Calculated properties

* GaInSeTe (Fmmm): PBE lattice constant a 6.640 Å, lattice constant b 11.76 Å, lattice constant c 11.99 Å, density 5.549 g/cm³, mean distance to the nearest neighbour 2.733 Å, shortest distance from Ga to its first shell of neighbours 2.468 Å
* Zn₂Cd₃S₃Se₂ (Cm): PBEsol lattice constant a 13.49 Å, lattice constant b 4.047 Å, lattice constant c 9.943 Å, density 5.069 g/cm³, mean distance to the nearest neighbour 2.408 Å, β of the conventional cell 119.3 °
* SnHgN₂ (R3m): PBEsol lattice constant a 3.570 Å, lattice constant c 17.67 Å, density 8.873 g/cm³, mean distance to the nearest neighbour 2.108 Å, shortest distance from N to its first shell of neighbours 2.021 Å, longest distance from N to its first shell of neighbours 2.367 Å
* MoNbS₄ (P6̄m2), -0.5% axial strain in the [112̄0] direction: PBE+D3(BJ) lattice constant a 3.223 Å, lattice constant c 11.95 Å, density 4.913 g/cm³, mean distance to the nearest neighbour 2.429 Å, shortest distance from Mo to its first shell of neighbours 2.411 Å, longest distance from Mo to its first shell of neighbours 2.416 Å
* Sn₄CdZnO₆ (Cm): PBE lattice constant a 9.898 Å, lattice constant b 5.492 Å, lattice constant c 8.595 Å, density 5.786 g/cm³, mean distance to the nearest neighbour 2.160 Å, β of the conventional cell 113.1 °
* NiSi₃P₄ (I4̄2m), +0.75% isotropic strain within the (110) plane: PBEsol lattice constant a 5.170 Å, lattice constant c 10.43 Å, density 3.179 g/cm³, mean distance to the nearest neighbour 2.196 Å, shortest distance from P to its first shell of neighbours 2.148 Å, longest distance from P to its first shell of neighbours 2.292 Å; vs expt.: unstrained NiSi3P4 (I-42m): a = 5.16, c = 10.35 Å (diffraction)
* CrV₄Zr₉ (P6₃/mmc): PBE lattice constant a 8.913 Å, lattice constant c 7.989 Å
* La4N2S3 (Pnnm): PBE lattice constant a 6.805 Å, lattice constant b 15.59 Å, lattice constant c 4.082 Å, density 5.213 g/cm³, mean distance to the nearest neighbour 2.576 Å; vs expt.: a = 6.42, b = 15.814, c = 4.099 Å (single crystal, single-crystal X-ray diffraction, on the paper's own axes)
* Ni₃LiRb₂F₁₂ (C2/m): PBE+U lattice constant a 12.00 Å, lattice constant b 7.229 Å, lattice constant c 7.018 Å, β of the conventional cell 122.8 °
* Bi2FeAlO6 (R3), +0.75% biaxial strain in the (0001) plane: PBE lattice constant a 5.581 Å, lattice constant c 13.80 Å, density 7.987 g/cm³, mean distance to the nearest neighbour 2.008 Å, shortest distance from O to its first shell of neighbours 1.901 Å, longest distance from O to its first shell of neighbours 2.022 Å
* TaNbTi₂Si₄ (Pmmm), -0.8% isotropic strain within the (010) plane: PBE lattice constant a 3.548 Å, lattice constant b 4.582 Å, lattice constant c 7.478 Å, density 6.583 g/cm³, mean distance to the nearest neighbour 2.559 Å, shortest distance from Si to its first shell of neighbours 2.541 Å
* TaWN2 (P3m1), +1.6% biaxial strain in the (0001) plane: PBE lattice constant a 3.101 Å, lattice constant c 12.29 Å, density 12.74 g/cm³, mean distance to the nearest neighbour 1.977 Å, shortest distance from W to its first shell of neighbours 1.962 Å, longest distance from W to its first shell of neighbours 2.108 Å
* AlInSb₂ (P3m1), -1% axial strain in the [112̄0] direction: r2SCAN lattice constant a 4.487 Å, lattice constant c 7.413 Å, density 4.984 g/cm³, mean distance to the nearest neighbour 2.715 Å, shortest distance from In to its first shell of neighbours 2.788 Å, longest distance from In to its first shell of neighbours 2.838 Å
* hcp Ni (P63/mmc), spins ferromagnetic: PBEsol lattice constant a 2.447 Å, lattice constant c 4.014 Å, density 9.367 g/cm³, mean distance to the nearest neighbour 2.447 Å; vs expt.: Ni (Fm-3m): density 8.85 g/cm³ (99.5% pure); Ni (hcp, P63/mmc): a = 2.495, c = 4.048 Å (298 K)
* GaTe (gallium telluride), 2D form: PBE lattice constant a 4.128 Å, mean distance to the nearest neighbour 2.589 Å, height between the outermost atoms 5.025 Å, shortest distance from Ga to its first shell of neighbours 2.475 Å, longest distance from Ga to its first shell of neighbours 2.703 Å
* CrNb₃N₄ (Imm2), under 3 GPa pressure: PBEsol lattice constant a 2.880 Å, lattice constant b 11.13 Å, lattice constant c 4.958 Å, density 8.085 g/cm³, mean distance to the nearest neighbour 2.132 Å, shortest distance from Nb to its first shell of neighbours 2.135 Å
* In₃P₂As (Pmm2), +1% isotropic strain within the (001) plane: r2SCAN lattice constant a 4.267 Å, lattice constant b 12.81 Å, lattice constant c 5.899 Å, density 4.960 g/cm³, mean distance to the nearest neighbour 2.581 Å, shortest distance from As to its first shell of neighbours 2.630 Å
* CdPbSSe (P6₃mc): rev-vdW-DF2 lattice constant a 4.125 Å, lattice constant c 15.53 Å, density 6.250 g/cm³, mean distance to the nearest neighbour 2.675 Å
* InBN2 (R3m), at 5 GPa: PBEsol lattice constant a 3.008 Å, lattice constant c 15.44 Å, density 6.323 g/cm³, mean distance to the nearest neighbour 1.688 Å, shortest distance from N to its first shell of neighbours 1.446 Å, longest distance from N to its first shell of neighbours 1.811 Å
* Sn₃S₂Se₄, 2D form: PBEsol lattice constant a 6.487 Å, mean distance to the nearest neighbour 2.634 Å, height between the outermost atoms 3.203 Å
* θ-Ga₂Cu (P4/mmm), -2.25% isotropic strain within the (001) plane: PBEsol lattice constant a 2.746 Å, lattice constant c 5.814 Å, density 7.691 g/cm³, mean distance to the nearest neighbour 2.504 Å, shortest distance from Ga to its first shell of neighbours 2.476 Å, longest distance from Ga to its first shell of neighbours 2.746 Å; vs expt.: unstrained Ga2Cu (tetragonal, P4/mmm): a = 2.83, c = 5.84 Å (3-atom cell)
* fluorite-type barium fluoride: PBE (remark: doubtful) lattice constant a 6.239 Å, mean distance to the nearest neighbour 2.701 Å, shortest distance from Ba to its first shell of neighbours 2.701 Å, longest distance from Ba to its first shell of neighbours 2.701 Å; vs expt.: a = 6.194 Å (CaF2 type, powder, 300 K, X-ray diffraction)
* Rb₂PtCl₄ (rubidium tetrachloroplatinate) (P4/mmm), +1% axial strain in the [110] direction: PBEsol lattice constant a 7.168 Å, lattice constant c 4.387 Å, density 3.742 g/cm³, mean distance to the nearest neighbour 2.603 Å, shortest distance from Cl to its first shell of neighbours 2.306 Å, longest distance from Cl to its first shell of neighbours 2.306 Å
* Pb2FeNbO6 (Pmm2), spins alternating (001) planes: PBEsol lattice constant a 3.922 Å, lattice constant b 8.021 Å, lattice constant c 4.038 Å, density 8.615 g/cm³, mean distance to the nearest neighbour 2.038 Å; vs expt.: PbNb0.5Fe0.5O3 (alloy, rhombohedral perovskite, R3m): density 8.47 g/cm³ (ceramic, 298 K, X-ray density, X-ray diffraction)